Formula; Space group; Theory; Smallest direct gap from eigenvalue self-consistent GW0 [eV]; expt.
CsAg₂BS₃; No. 59; evGW0 from PBE; 2.45; -
RbSrCaCl₅; No. 46; evGW0 from r2SCAN; 9.14; -
Li3PO4; Pnma; evGW0 from r2SCAN; 10.16; band gap = 8.0 eV (γ, single crystal)
BiNbO₄; No. 88; evGW0 from PBE; 4.57; BiNbO4 (P-1): optical gap = 3.36 eV (at an unstated temperature, by diffuse reflectance, on a polycrystal)